pyrite-type SiN2, (001) plane strained biaxially by +2.4%
functional: GFN1-xTB (tight binding)
average volume per atom: 8 Å^3/atom

CoCu (C2)
functional: PBEsol
average volume per atom: 11 Å^3/atom

LuScSi2 (Amm2)
functional: PET-OMat-S (machine-learned potential)
average volume per atom: 19 Å^3/atom

PtNi (P213)
functional: r2SCAN
average volume per atom: 14 Å^3/atom

CdGd3O (R-3m), -2% uniaxial strain parallel to [0001]
functional: r2SCAN
average volume per atom: 22 Å^3/atom

Hf2Zr2Se7Te (Pm), -0.75% uniaxial strain parallel to [100]
functional: BEEF-vdW
average volume per atom: 28 Å^3/atom

sodium selenide (Pn-3m)
functional: PET-OMAD-S (machine-learned potential)
average volume per atom: 40 Å^3/atom
measured: Na2Se (Fm-3m): volume 26.31 Å³/atom (diffraction)

TaSn2S6 (R-3)
functional: r2SCAN+rVV10
average volume per atom: 23 Å^3/atom